Simulation summary

When platinum (Pt) in Fm-3m (under biaxial strain of +1.5% in the (111) plane) is calculated with r²SCAN+SOC, the DOS near EF (about ±0.2 eV) is 1.555 states/eV per atom, the mean carrier speed at the Fermi energy is 4.121 10⁵ m/s, the orientationally averaged unscreened plasma frequency is 7.517 eV, the unscreened plasma energy in the basal plane is 7.293 eV, the intraband plasma frequency ωp (E ∥ c) is 7.947 eV and the (ρλ)_avg over directions is 4.427 10⁻¹⁶ Ω m². In the lab, unstrained Pt (Fm-3m) shows a plasma energy of 5.15 eV (Drude fit by eye to infrared optical constants). In the lab, unstrained Pt (fcc, Fm-3m) shows a plasma energy of 5.15 eV (optical).

We ran r2SCAN on Au1 Cu1 Y2 in Amm2 and found that its DOS near EF (about ±0.2 eV) is 0.761 states/eV per atom, its mean carrier speed at the Fermi energy is 3.438 10⁵ m/s, its orientationally averaged unscreened plasma frequency is 3.746 eV and its (ρλ)_avg over directions is 15.30 10⁻¹⁶ Ω m².

When IrGe2 in Fm-3m (on the lattice of IrSn2) is calculated with LDA, the DOS near EF (about ±0.2 eV) is 0.501 states/eV per atom and the mean carrier speed at the Fermi energy is 6.351 10⁵ m/s.

When AlB2-type yttrium disilicide is calculated with LDA, the DOS near EF (about ±0.2 eV) is 0.568 states/eV per atom and the mean carrier speed at the Fermi energy is 7.073 10⁵ m/s.

We ran r2SCAN on Ti6P in P-31m and found that its DOS near EF (about ±0.2 eV) is 0.580 states/eV per atom.

When Al3 Co1 Ge2 Nb3 in P-62m is calculated with LDA, the DOS near EF (about ±0.2 eV) is 0.396 states/eV per atom.

We ran r2SCAN on Ag1 Al3 Ge2 Mg3 in P-62m and found that its DOS near EF (about ±0.2 eV) is 0.278 states/eV per atom.

When Au2PtZn4 in R-3m is calculated with r²SCAN+SOC, the DOS near EF (about ±0.2 eV) is 0.212 states/eV per atom.

When Ga2 In1 in I4/mmm is calculated with r²SCAN+SOC, the DOS near EF (about ±0.2 eV) is 0.354 states/eV per atom and the mean carrier speed at the Fermi energy is 12.19 10⁵ m/s.

We ran LDA on Ti6InSn in P-6m2 and found that its DOS near EF (about ±0.2 eV) is 0.888 states/eV per atom.

When half-Heusler MgCuSb in F-43m (in the MgRhSb lattice) is calculated with HSE06, the DOS near EF (about ±0.2 eV) is 0.088 states/eV per atom.

When Ce3YO in Pm-3m (at 0.5 GPa) is calculated with PBEsol+SOC, the DOS near EF (about ±0.2 eV) is 2.571 states/eV per atom.

We ran PBEsol on LaPdPb2Si in I4mm and found that its DOS near EF (about ±0.2 eV) is 0.292 states/eV per atom, its Hill shear modulus is 25.98 GPa, its Hill-averaged Young's modulus is 70.08 GPa, its C11 is 107.8 GPa, its C12 is 60.04 GPa and its C13 is 64.23 GPa.

We ran r2SCAN on La2InAl in P4/mmm and found that its DOS near EF (about ±0.2 eV) is 0.437 states/eV per atom and its mean carrier speed at the Fermi energy is 3.969 10⁵ m/s.

We ran r2SCAN on C1 Hf4 N3 in Cmmm and found that its DOS near EF (about ±0.2 eV) is 0.242 states/eV per atom, its Hill shear modulus is 186.1 GPa, its Hill-averaged Young's modulus is 457.0 GPa, its Poisson's ratio (Voigt–Reuss–Hill average) is 0.228, its longitudinal sound speed in the polycrystalline material is 6.231 km/s and its isotropic aggregate VS is 3.700 km/s.

We ran PBEsol on Ru2 V3 W1 in P4/mmm and found that its DOS near EF (about ±0.2 eV) is 0.964 states/eV per atom, its Hill shear modulus is 112.4 GPa, its Hill-averaged Young's modulus is 296.2 GPa, its C11 is 434.5 GPa, its C12 is 199.6 GPa and its C13 is 182.3 GPa.

We ran HSEsol+SOC on 2H-TaS2 in P63/mmc (-1.5% uniaxial strain along [1-100]) and found that its DOS near EF (about ±0.2 eV) is 0.524 states/eV per atom.

When Au1 In1 Pd4 in C2/m (P = 9 GPa) is calculated with r²SCAN+SOC, the DOS near EF (about ±0.2 eV) is 0.400 states/eV per atom.

When ScTi2Al4 in I4/mmm is calculated with LDA, the DOS near EF (about ±0.2 eV) is 0.975 states/eV per atom.

When Ba4 Mg1 Sn1 in P4/mmm is calculated with r2SCAN, the DOS near EF (about ±0.2 eV) is 0.722 states/eV per atom.

We ran r²SCAN+rVV10 on S2 Se4 W2 Zr1 in P-3m1 and found that its DOS near EF (about ±0.2 eV) is 0.321 states/eV per atom.

We ran PBEsol on PdCu4Sn in F-43m and found that its DOS near EF (about ±0.2 eV) is 0.484 states/eV per atom, its orientationally averaged unscreened plasma frequency is 5.977 eV and its (ρλ)_avg over directions is 9.175 10⁻¹⁶ Ω m².

We ran revTPSS on Cr4 Ru1 in I4/m (+2% biaxial strain in (001), no Poisson relaxation) and found that its DOS near EF (about ±0.2 eV) is 1.200 states/eV per atom.

When Cu2 Mo1 Ta4 W1 in Amm2 is calculated with vdW-DF3-opt1, the DOS near EF (about ±0.2 eV) is 0.763 states/eV per atom.

We ran PBEsol on Ag1 Mg1 Ru1 Si1 in F-43m and found that its DOS near EF (about ±0.2 eV) is 0.490 states/eV per atom, its mean carrier speed at the Fermi energy is 6.035 10⁵ m/s, its Hill shear modulus is 27.38 GPa, its Hill-averaged Young's modulus is 77.47 GPa, its C11 is 167.8 GPa and its C12 is 142.8 GPa.

When Al1 B1 Ga2 Sb4 in P3m1 (under biaxial strain of +2% in the (0001) plane) is calculated with r²SCAN+SOC, the DOS near EF (about ±0.2 eV) is 0.040 states/eV per atom, the ΔE vs. the undeformed cell is 8.590 meV/atom and the mean in-plane stress (negative in compression) is 2.511 GPa.

We ran rMS-RPBEl on IrPtGeSi in Pmc21 and found that its DOS near EF (about ±0.2 eV) is 0.142 states/eV per atom.

When Ge1 Si2 Ta6 in P-62m is calculated with r2SCAN, the DOS near EF (about ±0.2 eV) is 0.825 states/eV per atom.

We ran PBEsol on Y2Ni2Te in P-6m2 and found that its DOS near EF (about ±0.2 eV) is 1.194 states/eV per atom, its Hill shear modulus is 28.78 GPa, its Hill-averaged Young's modulus is 77.66 GPa, its C11 is 121.0 GPa, its C12 is 68.45 GPa and its C13 is 64.25 GPa.

When Sc3MgGa2 in P4/mmm (on the lattice of Sc3ZnGa2) is calculated with optB88-vdW, the DOS near EF (about ±0.2 eV) is 0.619 states/eV per atom.

We ran PBEsol on MoWB in Cmcm and found that its DOS near EF (about ±0.2 eV) is 0.421 states/eV per atom, its Hill shear modulus is 184.2 GPa, its Hill-averaged Young's modulus is 464.7 GPa, its (ρλ)_avg over directions is 10.21 10⁻¹⁶ Ω m², its Poisson's ratio (Voigt–Reuss–Hill average) is 0.261 and its longitudinal sound speed in the polycrystalline material is 6.535 km/s.

When Ba3 In1 O1 in Pm-3m (+3% biaxial strain in (001), no Poisson relaxation) is calculated with rSCAN, the DOS near EF (about ±0.2 eV) is 0.971 states/eV per atom.